Calculated properties

Crystal; Functional; Average volume per atom [Å^3/atom]; lab value
monoclinic Ga2Se3; HSE06 hybrid DFT; 25.3; volume = 24.56 Å³/atom (diffraction)